Computed values

## N2NbTi2W (No. 99)
TM results
mean atomic volume: 12.3 Å3/atom

## β-V2O5 (P21/m), +2.4% biaxial strain in the (001) plane
SCAN+rVV10 results
mean atomic volume: 11.4 Å3/atom
lab value: unstrained V2O5 (Pmmn): volume = 12.65 Å³/atom (diffraction)

## GeMg4SeTe4 (No. 139), at 4 GPa
DFT (PBEsol) results
remark: without LO-TO splitting
highest Γ-point phonon frequency: 234 cm-1

## AgSbSn2 (No. 166)
DFT-LDA results
density of states N(E) averaged over approximately EF ± 0.2 eV: 0.424 states/eV per atom
⟨vF⟩: 9.643 10⁵ m/s